r²SCAN run on Al9Ni2Sr (space group P6/mmm, No. 191) finished: ρ = 3.542 g cm⁻³, avg. NN distance rNN = 2.516 angstrom, lattice parameter a = 7.868 angstrom, lattice constant c = 3.916 angstrom, average nearest-neighbor distance at the 9-coordinate Ni site = 2.461 angstrom
GGA-PBEsol run on Ge2ZnS2Te (space group P3m1) finished: ρ = 5.253 g cm⁻³, avg. NN distance rNN = 2.549 angstrom, lattice parameter a = 3.841 angstrom, lattice constant c = 9.956 angstrom, average nearest-neighbor distance at the 3-coordinate Zn site = 2.349 angstrom
r²SCAN run on ordered NiSn1.25Ge0.75 (space group P-43m, No. 215), +2.4% strain applied along the [001] axis finished: ρ = 7.820 g cm⁻³, avg. NN distance rNN = 2.608 angstrom, shortest Sn–neighbor distance in the first coordination shell = 2.577 angstrom, maximum first-shell bond length around tin = 2.669 angstrom, average Poisson strain = -0.663 %
GGA-PBEsol run on α-aluminum finished: ρ = 2.769 g cm⁻³, avg. NN distance rNN = 2.839 angstrom, lattice parameter a = 4.015 angstrom, average nearest-neighbor distance at the 12-coordinate Al site = 2.839 angstrom; vs experiment: density 2.7 g/cm³ (cast), a = 4.049 Å (cubic)
r²SCAN run on TiTaGe (space group I4/mmm) finished: ρ = 9.803 g cm⁻³, avg. NN distance rNN = 2.635 angstrom, lattice parameter a = 3.794 angstrom, lattice constant c = 14.19 angstrom, average nearest-neighbor distance at the 8-coordinate Ta site = 2.729 angstrom
r²SCAN run on CuAuHf (space group P4/nmm, No. 129) finished: ρ = 14.50 g cm⁻³, avg. NN distance rNN = 2.696 angstrom, lattice parameter a = 3.437 angstrom, lattice constant c = 8.508 angstrom, average nearest-neighbor distance at the 10-coordinate Au site = 2.873 angstrom
GGA-PBEsol run on Ni2SnSb (space group R-3m) finished: ρ = 8.601 g cm⁻³, avg. NN distance rNN = 2.588 angstrom, lattice parameter a = 3.859 angstrom, lattice constant c = 16.07 angstrom, average nearest-neighbor distance at the 6-coordinate Ni site = 2.600 angstrom
r²SCAN run on HfScN (space group P-6m2, No. 187) finished: ρ = 8.509 g cm⁻³, avg. NN distance rNN = 2.364 angstrom, lattice parameter a = 3.163 angstrom, lattice constant c = 10.70 angstrom, mean radius of the first coordination shell around the hafnium site = 2.924 angstrom
r²SCAN run on Zn2NH (space group R-3m) finished: ρ = 5.953 g cm⁻³, avg. NN distance rNN = 2.124 angstrom, lattice parameter a = 3.108 angstrom, lattice constant c = 14.58 angstrom, average nearest-neighbor distance at the 6-coordinate Zn site = 2.172 angstrom
r²SCAN run on VZrSi (space group P4/nmm, No. 129) finished: ρ = 5.777 g cm⁻³, avg. NN distance rNN = 2.609 angstrom, lattice parameter a = 3.679 angstrom, lattice constant c = 7.232 angstrom, average nearest-neighbor distance at the 5-coordinate Zr site = 2.760 angstrom; vs experiment: a = 3.695, c = 7.212 Å (diffraction)
r²SCAN run on WCo (space group Pmma) finished: ρ = 15.73 g cm⁻³, avg. NN distance rNN = 2.574 angstrom, lattice parameter a = 4.263 angstrom, b lattice parameter = 2.641 angstrom, lattice constant c = 4.552 angstrom, average nearest-neighbor distance at the 12-coordinate W site = 2.635 angstrom
HSE run on CdAuCsTe2 (space group Cmme, No. 67) finished: ρ = 6.054 g cm⁻³, avg. NN distance rNN = 2.939 angstrom, lattice parameter a = 7.158 angstrom, b lattice parameter = 15.14 angstrom, lattice constant c = 7.062 angstrom, average nearest-neighbor distance at the 4-coordinate Cd site = 2.883 angstrom
r²SCAN run on Al3ZnTi2 (space group R-3m, No. 166) finished: ρ = 4.337 g cm⁻³, avg. NN distance rNN = 2.662 angstrom, lattice parameter a = 5.133 angstrom, lattice constant c = 12.18 angstrom, average nearest-neighbor distance at the 6-coordinate Zn site = 2.514 angstrom
r²SCAN run on In3AgNi2 (space group Cmmm, No. 65) finished: ρ = 8.420 g cm⁻³, avg. NN distance rNN = 2.656 angstrom, lattice parameter a = 5.606 angstrom, b lattice parameter = 9.106 angstrom, lattice constant c = 4.402 angstrom, average nearest-neighbor distance at the 10-coordinate Ag site = 2.775 angstrom
r²SCAN run on Bi2AgAsS2 (space group I-4m2, No. 119), P = 1 GPa finished: ρ = 6.715 g cm⁻³, avg. NN distance rNN = 2.671 angstrom, average nearest-neighbor distance at the 4-coordinate Bi site = 2.795 angstrom
r2SCAN+D3(BJ) run on ordered In0.5Ga0.5SeI (space group P1, No. 1) finished: ρ = 4.926 g cm⁻³, avg. NN distance rNN = 2.544 angstrom, mean interatomic distance between gallium and its 4 nearest neighbouring atoms = 2.498 angstrom, mean interatomic distance between indium and its 4 nearest neighbouring atoms = 2.646 angstrom
r²SCAN run on YMg2N (space group R-3m, No. 166) finished: ρ = 3.288 g cm⁻³, avg. NN distance rNN = 2.435 angstrom, lattice parameter a = 3.277 angstrom, lattice constant c = 24.68 angstrom, average nearest-neighbor distance at the 12-coordinate Y site = 3.447 angstrom
r²SCAN run on Zn2YSbO6 (space group R3, No. 146) finished: ρ = 6.102 g cm⁻³, avg. NN distance rNN = 2.004 angstrom, lattice parameter a = 5.339 angstrom, lattice constant c = 14.46 angstrom, average nearest-neighbor distance at the 3-coordinate Zn site = 1.982 angstrom
r²SCAN run on PbCdCu2S2Se2 (space group Fmm2, No. 42) finished: ρ = 5.860 g cm⁻³, avg. NN distance rNN = 2.403 angstrom, lattice parameter a = 8.128 angstrom, b lattice parameter = 8.175 angstrom, lattice constant c = 11.41 angstrom, average nearest-neighbor distance at the 4-coordinate Pb site = 2.661 angstrom
r²SCAN run on InCu2Pt (space group P4/mmm, No. 123) finished: ρ = 12.40 g cm⁻³, avg. NN distance rNN = 2.733 angstrom, lattice parameter a = 3.919 angstrom, lattice constant c = 3.810 angstrom, average nearest-neighbor distance at the 12-coordinate Pt site = 2.746 angstrom
r²SCAN run on ordered Zn0.5Hg0.5Se (space group P3m1, No. 156) finished: ρ = 6.764 g cm⁻³, avg. NN distance rNN = 2.529 angstrom, lattice parameter a = 4.163 angstrom, lattice constant c = 13.87 angstrom, average nearest-neighbor distance at the 4-coordinate Zn site = 2.501 angstrom
r²SCAN run on Zr4Hf3TiGe4 (space group I-42m) finished: ρ = 8.804 g cm⁻³, avg. NN distance rNN = 2.804 angstrom, lattice parameter a = 5.555 angstrom, lattice constant c = 15.14 angstrom, average nearest-neighbor distance at the 8-coordinate Hf site = 2.808 angstrom
r²SCAN run on Ga3Ca4LiN6 (space group Im-3m, No. 229) finished: ρ = 3.418 g cm⁻³, avg. NN distance rNN = 2.027 angstrom, lattice parameter a = 7.648 angstrom, average nearest-neighbor distance at the 2-coordinate Ga site = 1.713 angstrom
r²SCAN run on HgCa2O2Cl2 (space group C2/m, No. 12) finished: ρ = 4.386 g cm⁻³, avg. NN distance rNN = 2.319 angstrom, lattice parameter a = 12.67 angstrom, b lattice parameter = 3.777 angstrom, lattice constant c = 6.739 angstrom, lattice angle β of the conventional cell = 115.7 °